Computed values

Hf2ZrTiSe8 in C2/m by vdW-DF-cx → formation energy -1.34 eV per atom
AgFeSnSe4 in Imma, ε_biax = +2% in the (001) plane, all other strains zero by DFT-HSE06 (remark: doubtful) → calculated band gap 0.34 eV
KBaP in F-43m, -1.2% biaxial strain in the (110) plane by DFT (LDA) (remark: doubtful) → hole mass (harmonic mean over directions) 1.092 m_e
NiTiO3 in R32, -1.5% biaxial strain in the (0001) plane by DFT-HSE06 (remark: not the ground state) → net magnetic moment 0.40 μB per atom [observed: unstrained NiTiO3 (R-3): saturation moment per atom 0.446 μB (in a saturating field, 1.5 K, pulsed-field magnetisation)]
TiNi3 in I4/mmm by DFT (LDA) → volume 11.0 Å³ per atom [observed: TiNi3 (P63/mmc): volume 11.67 Å³/atom (diffraction)]
SnGa4S7 in Pc, -1% biaxial strain in the (001) plane by DFT-PBEsol → calculated band gap 2.24 eV [observed: unstrained SnGa4S7 (Pc): band gap 3.1 eV]
YScCu2O4 in P-3m1, -1.2% biaxial strain in the (0001) plane by DFT-PBEsol → mean electron effective mass 0.91 electron masses
C12H10CuN12 in P-1 by HSE06+D3(BJ) → net magnetic moment 0.03 μB per atom